Simulation summary

| formula | space group | functional | result | lab value |
|---|---|---|---|---|
| EuAl2Cl8 | P2/c | HSE06 | calculated Eg^dir 4.01 eV | - |
| W3MoSe8 | P-6m2 | GW (G0W0@r2SCAN) | calculated Eg^dir 1.70 eV; quasiparticle renormalization factor Z at the VBM 0.76; Z_CBM 0.76; calculated Eg (with SOC) 1.33 eV; calculated SOC-corrected minimum direct gap 1.50 eV | - |
| BaAu2(SO4)4 | C2/m | HSE06 | calculated Eg^dir 3.59 eV; calculated Eg (with SOC) 3.65 eV; calculated SOC-corrected minimum direct gap 3.67 eV | - |
| orthorhombic Ba(H2PO4)2 | - | HSE06 | calculated Eg^dir 7.57 eV; calculated Eg (with SOC) 7.57 eV | - |
| K3Fe(PO4)2 | P-3m1 | r2SCAN+U | calculated Eg^dir 2.10 eV | - |
| BaSb2O6 | Fddd | HSE06 | calculated Eg^dir 4.20 eV; calculated Eg (with SOC) 4.20 eV; calculated SOC-corrected minimum direct gap 4.20 eV | - |
| Fr2AgAmCl6 | Fm-3m | r2SCAN+rVV10 | calculated Eg^dir 0.42 eV; calculated Eg (with SOC) 0.35 eV | - |
| PbTi4(PO4)6 | R-3 | HSE06 | calculated Eg^dir 4.55 eV; calculated Eg (with SOC) 4.53 eV; calculated SOC-corrected minimum direct gap 4.55 eV | - |
| Sb2(SO4)3 | P21/c | HSE06 | calculated Eg^dir 5.66 eV; calculated Eg (with SOC) 5.47 eV; calculated SOC-corrected minimum direct gap 5.55 eV | - |
| C14H20N2O2 | P21 | r2SCAN+rVV10 | calculated Eg^dir 3.49 eV | - |
| LaTaON2 | Fmmm | GW (G0W0@r2SCAN) | calculated Eg^dir 1.63 eV; quasiparticle renormalization factor Z at the VBM 0.75; Z_CBM 0.79; calculated Eg (with SOC) 1.56 eV; calculated SOC-corrected minimum direct gap 1.59 eV | LaTaON2 (alloy, Imma): band gap = 2.0 eV (optical measurement); LaTaON2 (perovskite): optical gap = 2.0 eV (powder, 298 K, diffuse reflectance onset) |
| CdAlSbPo | R3m | HSE06 | calculated Eg^dir 0.89 eV; calculated Eg (with SOC) 0.14 eV; calculated SOC-corrected minimum direct gap 0.14 eV | - |
| Na5VCl8 | Cmmm | HSE06 | calculated Eg^dir 3.05 eV | - |
| Na10Co4O9 | P-1 | HSE06 | calculated Eg^dir 3.12 eV | - |
| Rb2Na4P6O18·6H2O | P-1 | HSE06 | calculated Eg^dir 7.12 eV; calculated Eg (with SOC) 7.06 eV | - |
| CsRbBe2As2 | Cm | HSE06 | calculated Eg^dir 2.24 eV; calculated Eg (with SOC) 2.22 eV | - |
| BaTeSe2 | P2/m | HSE06 | calculated Eg^dir 1.25 eV; calculated Eg (with SOC) 0.77 eV; calculated SOC-corrected minimum direct gap 1.22 eV | - |
| LiY4CuO8 | Cmmm | r²SCAN | calculated Eg^dir 1.15 eV | - |
| Y2Te3 | C2/c | r2SCAN+rVV10 | calculated Eg^dir 1.02 eV; calculated Eg (with SOC) 0.57 eV | - |
| Na3Pb2PaSe6 | C2/m | r2SCAN+rVV10 | calculated Eg^dir 1.47 eV; calculated Eg (with SOC) 1.28 eV | - |
| Ni3FeSe4 | P-43m | HSE06 | calculated Eg^dir 0.17 eV | - |
| SiO2 | P212121 | HSE06 | calculated Eg^dir 7.50 eV; calculated Eg (with SOC) 7.50 eV | SiO2 (P42/mnm): optical gap = 8.75 eV (single crystal, 290 K, optical absorption threshold); SiO2 (quartz, P3121): band gap = 9.0 eV (approximate) |
| C8H12N6O7 | P21 | HSE06 | calculated Eg^dir 3.43 eV; calculated Eg (with SOC) 3.43 eV | - |
| Fr2NaCeBr6 | Fm-3m | HSE06 | calculated Eg^dir 4.81 eV | - |